Computed values

Q: What does AM05 give for VFeC (P3m1)?
A: The calculated electronic band gap is 0.00 eV.

Q: What does DFT-PBE give for MoSSe (P63mc)?
A: The calculated electronic band gap is 0.67 eV.
Measurements on MoSSe (P3m1) find an optical gap of 1.68 eV (film, 1 layer, photoluminescence).

Q: What does hybrid DFT (HSE06) give for hexagonal ZnSe?
A: The calculated electronic band gap is 2.30 eV.
In the lab, ZnSe (P63mc) shows a band gap of 2.8 eV (wurtzite).

Task: estimate the DFT-PBE result for rhombohedral FeBiO₃ (R3c) (pressure: 2 GPa).
Answer: calculated electronic band gap 1.10 eV

Task: estimate the GW (G0W0 from PBE) result for ordered Ga₀.₅Al₀.₅N (P3m1).
Answer: calculated electronic band gap 4.06 eV

Task: estimate the HSE06@PBE result for ordered Ge₀.₂₅Si₀.₇₅O₂ (Cmmm) (+1.5% (001) biaxial strain).
Answer: calculated electronic band gap 5.74 eV

Q: What does DFT-PBEsol give for BaBr₂ (P-62m) (lattice fixed to that of BaCl₂)?
A: The calculated electronic band gap is 3.43 eV.

Task: estimate the HSE06@PBE result for Hf₂CaBaO₆ (P4/mmm) (lattice fixed to that of SrCaHf₂O₆).
Answer: calculated electronic band gap 5.50 eV

Q: What does DFT-PBEsol give for SnIn₂Ag₂Sb (P-4m2)?
A: The calculated electronic band gap is 0.00 eV.

Task: estimate the revTPSS result for TiW2MoS8 (P3m1) (-3% uniaxial strain along [11-20]).
Answer: calculated electronic band gap 0.00 eV

Q: What does DFT-PBEsol give for VNb₃O₈ (Cmmm) (uniaxial strain ε = -1% along [010]) (remark: not the ground state)?
A: The calculated electronic band gap is 0.00 eV.

Q: What does HSEsol give for Al₂CuInO₄ (P-6m2) (lattice fixed to that of InCuGa₂O₄)?
A: The calculated electronic band gap is 0.00 eV.